DFT results

KCa(CO₃)F in P-6m2, free carriers (electrons) by HSE06 with spin–orbit coupling -> Seebeck coefficient at 300 K and a carrier concentration of 1e+18 cm⁻³ -429 μV/K, Seebeck coefficient at 300 K and a carrier concentration of 1e+19 cm⁻³ -236 μV/K, Seebeck coefficient at 300 K and a carrier concentration of 1e+20 cm⁻³ -81 μV/K
K₂Zn₂Si₈O₁₉ in C2 by r²SCAN (remark: signs depend on the cell's orientation) -> piezoelectric strain coefficient d14 -2.4 pC/N, piezoelectric strain coefficient d16 -0.2 pC/N, piezoelectric strain coefficient d21 -0.7 pC/N, piezoelectric strain coefficient d22 -3.6 pC/N, piezoelectric strain coefficient d23 0.5 pC/N, piezoelectric strain coefficient d25 -4.1 pC/N
BaLaCuTe₂Se in Cmcm by HSE06 with spin–orbit coupling -> conductivity-to-relaxation-time ratio (undoped, a direction, 600 K) 4e-05 ×10¹⁸ per Ω m s, conductivity-to-relaxation-time ratio (undoped, a direction, 900 K) 0.0040 ×10¹⁸ per Ω m s, relaxation-time-normalized electrical conductivity of the undoped crystal parallel to the b axis at 600 K 2.5e-05 ×10¹⁸ per Ω m s, relaxation-time-normalized electrical conductivity of the undoped crystal parallel to the b axis at 900 K 0.0025 ×10¹⁸ per Ω m s, undoped electrical conductivity over relaxation time along the c axis at 600 K 1.4e-05 ×10¹⁸ per Ω m s, undoped electrical conductivity over relaxation time along the c axis at 900 K 0.0014 ×10¹⁸ per Ω m s
BaMgAsF in P4/nmm, holes by r²SCAN with spin–orbit coupling -> Seebeck coefficient at 900 K and a carrier concentration of 1e+18 cm⁻³ 722 μV/K, Seebeck coefficient at 900 K and a carrier concentration of 1e+19 cm⁻³ 524 μV/K, Seebeck coefficient at 900 K and a carrier concentration of 1e+20 cm⁻³ 329 μV/K, Seebeck coefficient at 900 K and a carrier concentration of 1e+21 cm⁻³ 153 μV/K
Bi₃W₂SbO₁₂ in P1, holes by HSE06 with spin–orbit coupling -> Seebeck coefficient at 900 K and a carrier concentration of 1e+18 cm⁻³ 741 μV/K, Seebeck coefficient at 900 K and a carrier concentration of 1e+19 cm⁻³ 542 μV/K, Seebeck coefficient at 900 K and a carrier concentration of 1e+20 cm⁻³ 343 μV/K, Seebeck coefficient at 900 K and a carrier concentration of 1e+21 cm⁻³ 140 μV/K
ScV2O6 in Cm, at 300 K by r²SCAN+U -> cubic anharmonicity of the forces at classical thermal amplitudes as a percentage of the harmonic term 16, 4ph percentage of the scattering rate of heat-carrying modes 13, coherence contribution to lattice thermal conductivity in percent 16
Hf₂ZrGeO₈ in I-42m, free carriers (electrons) by HSE06 with spin–orbit coupling -> maximum PF/τ at 300 K 14 ×10¹⁰ W/(m K² s), maximum PF/τ at 600 K 17 ×10¹⁰ W/(m K² s), maximum PF/τ at 900 K 17 ×10¹⁰ W/(m K² s)
BaCaCdSb₂ in Cmc2₁, T = 600 K by r²SCAN+rVV10 -> a-axis lattice thermal conductivity of a single 100 nm grain 0.91 W m⁻¹ K⁻¹, lattice contribution to the thermal conductivity along b within one grain of size 100 nm 0.65 W m⁻¹ K⁻¹, lattice contribution to the thermal conductivity along c within one grain of size 100 nm 0.58 W m⁻¹ K⁻¹
BaZnSnF₆ in P3 by r²SCAN (remark: signs depend on the cell's orientation) -> piezoelectric strain coefficient d11 27.5 pC/N, piezoelectric strain coefficient d14 11.2 pC/N, piezoelectric strain coefficient d15 -19.8 pC/N, piezoelectric strain coefficient d22 8.6 pC/N, piezoelectric strain coefficient d31 1.1 pC/N, piezoelectric strain coefficient d33 -14.3 pC/N
NaYS₂ in R-3m by r²SCAN (remark: without LO-TO splitting) -> ω_max(Γ) 278 cm⁻¹; vs measured: highest zone-centre phonon 279 cm⁻¹ (powder, Raman)
SrPdO₃ in Cmcm by r²SCAN -> root-mean-square displacement of Sr along one axis at 298 K 0.070 Å, root-mean-square displacement of Pd along one axis at 298 K 0.053 Å, root-mean-square displacement of O along one axis at 298 K 0.072 Å
NiPS₃ in R-3, T = 300 K by r²SCAN+rVV10 -> median group velocity of heat-carrying phonons along the direction of highest thermal conductivity 3.2 km s⁻¹, median τ_ph (heat carriers, highest-κ direction) 11 ps